First-principles data

r2SCAN run on trigonal In2GaAlP4 (space group P3m1) finished: length of lattice vector a = 4.006 angstrom, unit-cell parameter c = 13.25 angstrom, D_calc = 4.060 g cm⁻³, mean nearest-neighbour distance = 2.430 angstrom
r2SCAN run on tetragonal NiPdIn4 (space group P4/mmm) finished: DOS within ~0.2 eV of EF = 0.413 states/eV per atom
r2SCAN run on Ti2N2O (space group Fmmm) finished: low-frequency dielectric constant = 29.0
PBEsol run on tetragonal WCoAl5 (space group P4/mmm) finished: mean atomic volume = 14.7 Å^3/atom
PBEsol run on cubic Mg4HfSiO8 (space group F-43m) finished: GH = 70.87 GPa, Hill-averaged Young's modulus = 184.7 GPa, c11 = 235.2 GPa, c12 = 116.7 GPa, c44 = 79.87 GPa
r2SCAN+SOC run on Hf5Cd (space group P4/mmm) finished: DOS within ~0.2 eV of EF = 1.083 states/eV per atom
HSE06 run on hexagonal CaRh3SiGe (space group P-6m2) finished: enthalpy of formation = -1.01 eV per atom
PBE0 run on CsHBrI (space group Pm) finished: computed E_gap = 5.58 eV
optB88-vdW run on ZrNbCN (space group P21/m) finished: DOS within ~0.2 eV of EF = 0.335 states/eV per atom
PET-OMat-S (machine-learned potential) run on tetragonal Hf2TaWC4 (space group I4/mmm) finished: bulk modulus K = 282 GPa
r2SCAN run on Li2Nb2Se3Te (space group P3m1) finished: hole effective mass (harmonic mean over directions) = 0.672 m0
r2SCAN run on TaW2C2 (space group C2/m) finished: mean atomic volume = 11.9 Å^3/atom
r2SCAN run on AgTlGeF6 (space group P312), -4.5% biaxial strain in the (0001) plane finished: lowest zone-centre optic mode frequency (negative when imaginary) = -58.35 cm^-1, mean electronic dielectric constant ε∞ = 2.354, directionally averaged long-wavelength refractive index = 1.534, Δn (ne − no) = -0.005
OFR2 run on YbNi4Cd (space group F-43m) finished: mean atomic volume = 13.4 Å^3/atom
PBEsol run on Cu2ZnSnS4 (space group I-42m), +2.25% uniaxial strain along [100] finished: lowest zone-centre optic mode frequency (negative when imaginary) = 71.40 cm^-1
r2SCAN-L run on tetragonal Ga4AsPSb2 (space group I-4), under uniaxial strain of +1.5% in the [100] direction finished: computed E_gap = 0.60 eV
DD-r2SCANH run on ilmenite CdSnO3 finished: computed E_gap = 3.75 eV; vs observed: band gap = 3.07 eV (ilmenite)
r2SCAN run on monoclinic Co2PdPtNi8 (space group C2/m) finished: average distance from Pd to its 12 nearest neighbors = 2.552 angstrom, average distance from Pt to its 12 nearest neighbors = 2.552 angstrom
AM05+SOC run on monoclinic KLi2SbSe3S (space group Cm) finished: computed E_gap = 1.30 eV
PET-OMat-S (machine-learned potential) run on monoclinic Ba2V3O9 (space group P21), under uniaxial strain of +0.75% in the [001] direction finished: mean atomic volume = 16.0 Å^3/atom; vs observed: unstrained Ba2V3O9 (P21): volume = 14.70 Å³/atom (diffraction)
r2SCAN run on monoclinic K2HOCl (space group P21/m) (remark: without LO-TO splitting) finished: highest Γ-point phonon frequency = 3776 cm^-1
PBEsol run on Nb4AlGeC2 (space group P-6m2) finished: lowest zone-centre optic mode frequency (negative when imaginary) = 91.67 cm^-1, ρab (phonon-limited, 300 K) = 13.19 uOhm cm, phonon-limited resistivity along the c axis at 300 K = 80.45 uOhm cm, electron-phonon coupling parameter = 0.319, electron mean free path at 300 K = 9.197 nm
PET-OMAD-S (machine-learned potential) run on monoclinic TlRbBi2S4 (space group C2) finished: enthalpy of formation = -0.54 eV per atom
PBEsol+U run on wurtzite ZnSe (space group P63mc) finished: lowest zone-centre optic mode frequency (negative when imaginary) = 51.70 cm^-1, mean electronic dielectric constant ε∞ = 7.048, directionally averaged long-wavelength refractive index = 2.655; vs observed: ZnSe (F-43m): electronic permittivity = 5.7, refractive index = 2.4 (infrared)